Calculated properties

Calculations on B3 BeTe (uniaxially strained by +2.4% along [110]) with WC yield an electron effective mass of 0.36 m_e.
With MACE-MPA-0 (machine-learned potential), we obtain for Ni$_4$Mo (space group R$\bar{3}$m, #166) (keeping the MoPd$_4$ lattice) an elastic constant C11 of 37.32 GPa, an elastic constant C12 of 9.24 GPa, an elastic constant C13 of -39.66 GPa, an elastic constant C33 of -41.71 GPa and an elastic constant C44 of 14.76 GPa.
With SOGGA11, we obtain for Ni$_3$Mn$_2$ (space group R$\bar{3}$m, #166) (remark: doubtful: the run may have ended in a false, metastable or unconverged electronic or spin state) a density of states within about 0.2 eV of the Fermi level of 1.917 states/eV per atom and a largest spin moment on one atom of 0.000 μB.
Calculations on AgDyLa$_2$ (space group I4/mmm, #139) with PBEsol yield a magnetic moment of 1.2 μB/atom.
With r2SCAN, we obtain for In$_6$Rh$_4$Sc$_3$Hf$_3$ (space group Amm2, #38) a density of states within about 0.4 eV of the Fermi level of 0.523 states/eV per atom.
In the lab, Mo2N (phase not stated) shows a formation enthalpy of -19.5 kcal/mol, or -0.282 eV/atom (298.15 K, combustion calorimetry). Calculations on Mo2N (space group P-31m) with LDA (remark: doubtful: it includes the strain energy of another functional's geometry) yield a formation energy of -0.6 eV/atom.
Calculations on In$_2$ZnNb$_3$ (space group P4/mmm, #123) with PBEsol yield a volume of 18 Å³/atom.
Calculations on SnIn$_2$CdAs$_3$P (space group Cm, #8) (ordered, space group Cm, 50% unlike pairs) with r2SCAN yield a formation energy of -0.3 eV/atom.
Calculations on HfPtSi (space group P-62m) (on the lattice of TiPtSi) with BLYP yield a theoretical band gap of 0.0 eV.
With PBEsol+DMFT, we obtain for Ti3VRu2Si4 (space group Amm2) (-1.5% uniaxial strain along [010]) a largest lasting moment of a d shell in the paramagnet of 0.869 μB, a largest instantaneous moment of a d shell of 2.054 μB and a mass enhancement of the quasiparticles of 1.617.
Calculations on VNO$_2$F$_6$ (space group C2/m, #12) with BEEF-vdW yield a formation energy of -1.9 eV/atom.
Measurements on AuCu3 (Pm-3m) find a band gap of 0 eV (a metal, no gap). Calculations on L12 AuCu$_3$ with r²SCAN-L yield a theoretical band gap of 0.0 eV.
Calculations on AlLiS$_2$ (space group I$\bar{4}$2d, #122) with r2SCAN yield a bulk modulus of 49 GPa.
With PBEsol, we obtain for ordered Mg$_{0.4}$Hg$_{0.2}$Zn$_{0.4}$Te (space group I$\bar{4}$m2, #119) a lattice constant a of 4.445 Å, a lattice constant c of 31.74 Å, a density of 5.391 g/cm³ and a mean distance to the nearest neighbour of 2.704 Å.
With r2SCAN, we obtain for SnCdCu$_2$Se$_4$ (space group Fmm2, #42) an energy relative to the I-4 order of -4.008 meV/atom.
With mBEEF, we obtain for In$_4$CuAg (space group C2/m, #12) a density of states within about 0.2 eV of the Fermi level of 0.357 states/eV per atom.
With HSE06, we obtain for Ba2WAuO6 (space group C2/m) a density of states within about 0.2 eV of the Fermi level of 0.195 states/eV per atom.
Experimentally, TaYO4 (C2/c) has a highest zone-centre phonon of 825 cm⁻¹ (powder, Raman at room temperature). With PBEsol, we obtain for fergusonite TaYO$_4$ (space group C2/c, #15) (remark: without LO-TO splitting) a highest zone-center phonon of 806 cm-1.
With PBEsol, we obtain for kesterite Cu2ZnSiS4 (space group I-4) (on the lattice of Cu2ZnGeS4) an electron effective mass of 0.19 m_e.
Calculations on BiLaO$_2$Te (space group P2$_1$/m, #11) with r2SCAN yield a theoretical band gap of 1.7 eV.
With HSEsol, we obtain for Hf2NbVN4 (space group P-1) (P-1 order with 60% unlike pairs) a theoretical band gap of 0.0 eV.
As measured, unstrained PbO (massicot, Pbcm) has a band gap of 2.8 eV. Calculations on orthorhombic PbO (biaxial ε$_∥$ = +3.6%, (100) plane) with r²SCAN+rVV10 yield a theoretical band gap of 2.4 eV.
With optPBE-vdW, we obtain for MoKCs$_2$F$_6$ (space group Fm$\bar{3}$m, #225) a volume of 20 Å³/atom.
With r2SCAN, we obtain for Al$_3$Ag$_3$Cu (space group R3m, #160) a volume of 16 Å³/atom.